DFT results

r2SCAN run on Ta3CN2 (space group C2/m), -1% uniaxial strain along [100] finished: V/N = 10.8 A^3/atom
MACE-MPA-0+D3(BJ) (machine-learned potential) run on wurtzite aluminum phosphide (space group P6₃mc, No. 186) finished: V/N = 20.2 A^3/atom
MACE-MPA-0 (machine-learned potential) run on rhombohedral ordered PbTe₀.₅S₀.₅ (space group R-3m, No. 166), ε_[11-20] = -1%, uniaxial finished: V/N = 31.2 A^3/atom
MACE-MPA-0+D3(BJ) (machine-learned potential) run on In3Ga4As3Sb4 (space group R3m), -1.5% uniaxial strain along [0001] finished: V/N = 28.5 A^3/atom
PBE run on cubic ordered In₀.₅Ga₀.₅N (space group F-43m, No. 216) finished: V/N = 13.9 A^3/atom
PBE+U run on orthorhombic Sr₄Cr₂O₇ (space group Cmce, No. 64) finished: V/N = 14.8 A^3/atom
LDA run on rutile-type iridium oxide, under biaxial strain of -2.25% in the (001) plane finished: V/N = 9.9 A^3/atom; vs measured: unstrained IrO2 (P42/mnm): volume = 10.68 Å³/atom (diffraction)
LDA run on zinc blende ZnSe finished: V/N = 21.5 A^3/atom; vs measured: volume = 22.76 Å³/atom (diffraction)
PBEsol run on HfZr2VSe8 (space group Amm2) finished: V/N = 25.0 A^3/atom
PBE run on cubic hafnium(IV) nitride (space group I-43d, No. 220) finished: V/N = 15.6 A^3/atom
PBEsol run on tetragonal La₂PdZn (space group P4/mmm, No. 123) finished: V/N = 24.4 A^3/atom
EAM (force field) run on tetrataenite (FeNi), under biaxial strain of -1% in the (001) plane finished: V/N = 10.3 A^3/atom; vs measured: unstrained FeNi (P4/mmm): volume = 11.49 Å³/atom (diffraction)
PBE run on trigonal hafnia (space group P3₁21, No. 152) finished: V/N = 25.1 A^3/atom; vs measured: HfO2 (P21/c): volume = 11.53 Å³/atom (diffraction)
r2SCAN run on orthorhombic ordered Mg₀.₂₅Zn₀.₇₅O (space group Amm2, No. 38), ε_[010] = -2.4%, uniaxial finished: V/N = 11.8 A^3/atom
SevenNet-0+D3(BJ) (machine-learned potential) run on orthorhombic ordered Sn₀.₅Si₀.₅O₂ (space group Cmmm, No. 65), under biaxial strain of -1.5% in the (001) plane finished: V/N = 9.9 A^3/atom
PBEsol run on hexagonal VTaC₂ (space group P-6, No. 174) finished: V/N = 10.5 A^3/atom
PBE run on tetragonal ScYAlN₃ (space group I4mm, No. 107) finished: V/N = 12.0 A^3/atom
PBE+D3(BJ) run on Mo3SnS8 (space group Pmm2), -1.2% biaxial strain in the (010) plane finished: V/N = 18.2 A^3/atom
PBE+D3(BJ) run on trigonal platinum disulfide (space group P-3m1, No. 164), under biaxial strain of +2% in the (0001) plane finished: V/N = 17.4 A^3/atom; vs measured: unstrained PtS2 (P-3m1): volume = 18.26 Å³/atom (diffraction)
PBE+D3(BJ) run on trigonal SnReS₂Se₂ (space group P3m1, No. 156) finished: V/N = 20.9 A^3/atom
MEAM (force field) run on tetragonal Mn₂FeCo (space group P4mm, No. 99), under biaxial strain of +1.5% in the (110) plane finished: V/N = 12.0 A^3/atom
PBE+D3(BJ) run on trigonal Ga₂SiTe (space group P3m1, No. 156), under biaxial strain of -1% in the (0001) plane finished: V/N = 25.4 A^3/atom
PBEsol run on TaO2F (space group P42/mmc) finished: V/N = 15.0 A^3/atom
PET-OMAD-S+D3(BJ) (machine-learned potential) run on rhombohedral boron subphosphide (space group R-3m, No. 166), ε_[0001] = +1%, uniaxial finished: V/N = 8.6 A^3/atom
PBE run on monoclinic ordered Sn₀.₂₅Si₀.₇₅O₂ (space group C2/m, No. 12) finished: V/N = 9.1 A^3/atom
PET-OMAD-S (machine-learned potential) run on orthorhombic ordered Sn₀.₁₂₅Si₀.₃₇₅Ge₀.₅ (space group Amm2, No. 38), under biaxial strain of +1.2% in the (001) plane finished: V/N = 23.2 A^3/atom
RPBE run on rock salt lead telluride, under 1.5 GPa finished: V/N = 35.2 A^3/atom; vs measured: PbTe (Fm-3m) at ambient pressure: volume = 33.61 Å³/atom (298 K, diffraction)
r²SCAN+rVV10 run on orthorhombic ordered Sc₀.₈In₀.₂N (space group Immm, No. 71) finished: V/N = 11.6 A^3/atom
PBE+D3(BJ) run on cinnabar-type cadmium telluride, under biaxial strain of +1.5% in the (0001) plane finished: V/N = 30.9 A^3/atom; vs measured: unstrained CdTe (F-43m): volume = 34.01 Å³/atom (diffraction)
LDA run on β-tin Si (space group I41/amd) finished: V/N = 14.9 A^3/atom; vs measured: Si (Fd-3m): volume = 20.02 Å³/atom (diffraction)
PBEsol run on HfTiV2O8 (space group C222) finished: V/N = 11.6 A^3/atom
PBEsol run on orthorhombic ordered Sn₀.₅Ge₀.₅Te (space group Imma, No. 74) finished: V/N = 28.5 A^3/atom